Computed values

compound, symmetry, case, experiment, theory, remark, result
trigonal AgCuClBr, "P3m1, no. 156", -, -, DFT (PBEsol), -, lattice constant a 3.986 Å; lattice constant c 6.837 Å; density 5.062 g/cm³; mean distance to the nearest neighbour 2.388 Å; shortest distance between two atoms 2.271 Å
monoclinic Cd₆S₅Se, "Cm, no. 8", -, -, DFT (PBEsol), -, mean distance from S to its 4 nearest neighbours 2.531 Å
tetragonal RhCoAl₂, "P4/mmm, no. 123", "(110) surface, slab thickness = 8.3 Å", -, DFT (r2SCAN), doubtful, work function 4.86 eV
rhombohedral lithium niobate, "R3c, no. 161", -, "a = 5.152, c = 13.834 Å (powder XRD), density 4.644 g/cm³ (trigonal, 293 K)", DFT (PBEsol), -, lattice constant a 5.134 Å; lattice constant c 13.83 Å; density 4.667 g/cm³; mean distance to the nearest neighbour 1.917 Å; shortest distance between two atoms 1.884 Å
tetragonal NiCuAl, "I4mm, no. 107", "(100) surface, slab thickness = 5.8 Å", -, DFT (PBEsol), -, mean distance to the nearest neighbour 2.410 Å; distance between the film's outermost nuclei 4.287 Å; shortest distance between two atoms 2.387 Å
trigonal ScGe₂SbSe₅, "P3m1, no. 156", "sheet, 1L", -, PET-OMAD-S (machine-learned potential), doubtful: it includes the strain energy of another functional's geometry, formation energy -0.62 eV/atom
GeS2, P42/nmc, -, GeS2 (I-42d): volume 22.88 Å³/atom (diffraction), PBE+D3(BJ), -, volume 21.9 Å³/atom
KLuF4, R-3m, "(11-20) surface, 3.9 Å film", -, optB88-vdW, doubtful: it includes the strain energy of another functional's geometry, surface energy 0.41 J/m2
orthorhombic GeSc₂SeTe₂S, "Imm2, no. 44", -, -, PET-OMAD-S (machine-learned potential), -, formation energy -1.01 eV/atom
W2SeTe3, P3m1, "Sb substituting for Te (site 3 of 3), 1 in 12", -, DFT (PBE), doubtful: it includes the strain energy of another functional's geometry, substitution energy 1.16 eV
trigonal Si₂CGe, "P3m1, no. 156", "(112̄0) surface, slab thickness = 10.4 Å", -, PW91, -, work function 4.35 eV
hexagonal WMoSe₄, "P6̄m2, no. 187", "neutral Se-on-W antisite (Se_W), 24 atoms/cell", "Mo0.5W0.5Se2 (monolayer, P63/mmc): optical gap 1.57 eV (monolayer, 300 K, photoluminescence)", PBE0, -, theoretical widest gap near the Fermi level 0.392 eV; theoretical gap between filled and empty levels 0.000 eV
Si3C, P3m1, "(11-20) surface, 10.1 Å film", -, DFT (PBEsol), -, density of states within about 0.2 eV of the Fermi level 0.179 states/eV per atom
tetragonal In₅P₃As₂, "I4̄m2, no. 119", -, -, PET-OMat-S (machine-learned potential), -, formation energy -0.23 eV/atom
RbK2TaO8, I-4, -, -, HSE06@PBE, -, theoretical band gap 5.58 eV
MnZn, Pm-3m, -, a = 3.07 Å (diffraction), DFT (PBE), not the ground state, lattice constant a 2.987 Å; density 7.498 g/cm³; mean distance to the nearest neighbour 2.587 Å; shortest distance between two atoms 2.587 Å